Computed values

| Crystal | Symmetry | System | Theory | Result | measured |
|---|---|---|---|---|---|
| δ-WN | P-6m2 | -1.5% biaxial strain in the (0001) plane | PBEsol | length of lattice vector a 2.804 Å; unit-cell edge length c 2.915 Å; density 16.55 g/cm3; mean NN distance 2.178 Å; minimum distance from W to its nearest neighbors 2.178 Å; longest W bond length in the first coordination shell 2.178 Å | unstrained WN (delta, hexagonal, P-6m2): a = 2.893, c = 2.826 Å; unstrained WN (hexagonal, P-6m2): density 15940 kg/m³, or 15.94 g/cm³ |
| TiTaAl2 | P3m1 | +2.4% biaxial strain in the (0001) plane | PBE | strain along the (0001) plane normal -1.264 % | - |
| KSrCO3F | P-6m2 | - | CHGNet 0.3.0 (machine-learned potential) | volume 17 Å^3/atom | volume 16.07 Å³/atom (293 K, diffraction) |
| W3VS8 | Imm2 | uniaxial strain ε = +0.5% along [100] | PBE+D3(BJ) | calculated band gap 0.0 eV | - |